Calculated properties

Formula & Symmetry & System & measured & Theory & Remark & Result \\
\hline
Ga1 Sn3 & Fm-3m & - & - & PBE & doubtful & electronic density of states near the Fermi level (within about 0.2 eV) 0.568 states/eV per atom; average Fermi velocity 11.15 10⁵ m/s \\
cubic perovskite cesium tin iodide & - & - & CsSnI3 (Pnma): volume 43.59 Å³/atom (300 K, diffraction) & PBE & - & cell volume per atom 50.2 Å^3/atom \\
Cd1 Eu3 O4 & Pm-3m & - & - & MACE-MPA-0 (machine-learned potential) & - & polycrystalline longitudinal sound velocity 4.533 km s⁻¹; polycrystalline transverse sound velocity 2.590 km s⁻¹; Debye temperature from elastic constants 341.6 K \\
NbVN2 & P3m1 & +1% biaxial strain in the (0001) plane, other dimensions held & - & PBE & - & average nearest-neighbor distance 2.150 angstrom; minimum first-shell coordination distance d_min of Nb 2.202 angstrom; distance from Nb to its farthest first-shell neighbor 2.250 angstrom \\
O6 Sn1 Sr2 Ti1 & Fm-3m & using the Sr2ZrSnO6 cell parameters & - & WC & - & calculated smallest direct gap 2.614 eV \\
In & I4/mmm & +2.4% biaxial strain in the (001) plane & - & PBE+D3(BJ) & doubtful & strain-induced change in total energy 3.772 meV per atom \\
Ba2SnTiO6 & Pmm2 & - & - & LDA & doubtful: it includes the strain energy of another functional's geometry & formation enthalpy -3.04 eV atom⁻¹ \\
double perovskite Ba2FeMoO6 & Fm-3m & at 4 GPa & Ba2FeMoO6 (Fm-3m) at ambient pressure: ordered moment 4.1 μB (for Fe, 10 K, neutron powder diffraction) & HSE06 & - & maximum atom-resolved spin moment 3.914 μ_B \\
Hf1 Mo1 Si2 & Pmm2 & - & - & LDA & - & electronic density of states near the Fermi level (within about 0.2 eV) 0.430 states/eV per atom; average Fermi velocity 5.664 10⁵ m/s; G_VRH 75.57 GPa; Young's modulus E in the Hill approximation 198.2 GPa; VRH Poisson's ratio 0.311; polycrystalline longitudinal sound velocity 5.582 km s⁻¹ \\
trigonal Se & P3221 & - & smallest direct gap 1.95 eV (at an unstated temperature) & HSE06 & - & calculated smallest direct gap 1.186 eV \\
ScInAlN3 & I4mm & - & - & PBEsol & - & calculated smallest direct gap 0.928 eV \\
BeGa2O4 & P21/m & +1.2% biaxial strain in the (001) plane & - & PBE & - & lowest optical phonon frequency at Γ (imaginary shown as negative) 77.57 cm-1 \\